DFT results

Within HSE06, Nb2CAs MAX phase is found to have a volume per atom of 14 A^3/atom.

Experimentally, Zr2Ni (I4/mcm) has a C11 of 154.77 GPa (single crystal, 293 K), a C12 of 134 GPa (CuAl2 (C16) type) and a C13 of 85.7 GPa (single crystal, 293 K). Experimentally, Zr2Ni (I4/mcm) has a Young's modulus of 76.82 GPa (polycrystal, film, nanoindentation). Within LAK, C16 Zr2Ni is found to have a rigidity modulus μ of the isotropic aggregate of 16.2 GPa, a tensile modulus (isotropic) of 46.2 GPa, a polycrystalline Poisson's ratio ν of 0.431, a single-crystal elastic constant C11 of 147 GPa, a single-crystal elastic constant C12 of 135 GPa and a single-crystal elastic constant C13 of 76.9 GPa.

Experimentally, LiB3O5 (Pna21) has an optical gap of 8.0 eV (single crystal, absorption edge at 155 nm). LBO (LiB3O5) was studied in AM05, where its calculated E_gap equals 6.4 eV.

CsCeCdSe3 (Cmcm) was studied in PBE, where its formation energy equals -1.4 eV atom⁻¹.

In the lab, NiSO4·H2O (C2/c) shows a bulk modulus of 60 GPa (monoclinic kieserite type (alpha), high-pressure crystallography). Within vdW-DF-cx, dwornikite (NiSO4·H2O) is found to have a bulk modulus K of 70 GPa.

Experimentally, Cu2MgSiS4 (Pmn21) has a band gap of 3.2 eV (orthorhombic). Within B3LYP, wurtz-stannite Cu2MgSiS4 (structure from r2SCAN relaxation) is found to have a calculated smallest direct band-gap energy Eg,dir of 3.43 eV.

As measured, LaN (Fm-3m) has a formation enthalpy of -299.4 kJ/mol (298 K). Within revPBE+D3, rock-salt LaN (Fm-3m) is found to have a formation energy of -1.4 eV atom⁻¹.

As measured, Be2B (Fm-3m) has a volume of 8.49 Å³/atom (diffraction). Within revPBE, antifluorite Be2B is found to have a volume per atom of 8 A^3/atom.

As measured, MnBr2 (P-3m1) has a formation enthalpy of -96 kcal/mol (298 K). MnBr2 (P-3m1) was studied in revPBE+D3 (remark: D3 may have made this false), where its formation energy equals -0.9 eV atom⁻¹.

In experiments on AgGaS2 (I-42d), the refractive index is 2.4 (chalcopyrite, mid-infrared) and the size of the birefringence is 0.053 (single crystal, negative uniaxial). Within PBEsol, chalcopyrite AgGaS2 (I-42d) (remark: of the electrons alone, at long wavelengths) is found to have a real part of the refractive index of 2.76 and a linear birefringence of 0.0330.

Measurements on CaFeSi2O6 (C2/c) find a shear modulus of 61 GPa (hedenbergite, single crystal, 298 K, isotropic aggregate value). CaFeSi2O6 (C2/c) was studied in PBE+D3, where its rigidity modulus μ of the isotropic aggregate equals 57.6 GPa, its tensile modulus (isotropic) equals 149 GPa, its polycrystalline Poisson's ratio ν equals 0.290, its single-crystal elastic constant C11 equals 227 GPa, its single-crystal elastic constant C12 equals 91.0 GPa and its single-crystal elastic constant C13 equals 68.4 GPa.

Measurements on ZnAs (Pbca) find a band gap of 0.9 eV (diffuse reflectance). ZnAs (Pbca) was studied in HSEsol, where its calculated E_gap equals 0.9 eV.